[PBEsol] AlGa2N4Sc [P-42m, tetragonal]: average volume per atom = 12 Å³/atom
[vdW-DF2] HfPtSe4 [P2/m] (remark: doubtful: the gap is so narrow that the bands may be inverted): harmonic mean of the directional hole effective masses = 0.428 m₀
[PET-OMat-S (machine-learned potential)] NbO4V [I-4m2, tetragonal]: average volume per atom = 13 Å³/atom
[revTPSS] C2HfW [Pmm2, orthorhombic]: theoretical electronic band gap = 0.0 eV
[SevenNet-l3i5 (machine-learned potential)] α-N4Si3 [P31c, trigonal], under biaxial strain of +2% in the (0001) plane: average volume per atom = 11 Å³/atom [experiment: unstrained N4Si3 (P31c): volume 10.49 Å³/atom (diffraction)]
[PBE] Mg2PbSe3 [P-3m1, trigonal]: minimum optical phonon frequency ω_min at the Γ point (imaginary modes negative) = 55.37 cm-1
[PBE] O4ScTa [P-4m2, tetragonal], using the YTaO4 cell parameters: mean NN distance = 2.039 angstrom, average of the 4 shortest interatomic distances from the Sc site = 2.084 angstrom
[PBE] Al6Co2Pt [P4/mmm, tetragonal]: theoretical electronic band gap = 0.0 eV
[LDA] GaInN8Y6 [C2/m, monoclinic]: theoretical smallest direct gap = 0.822 eV
[PBEsol] O4TiW [Cmmm, orthorhombic]: bulk modulus B = 256 GPa
[PET-OMat-S (machine-learned potential)] As3BiMg6 [R-3m, rhombohedral]: average volume per atom = 26 Å³/atom
[LDA] CoMnNi3Pd3 [P-4m2, tetragonal] (remark: not the ground state): magnetization M = 0.0 μB/atom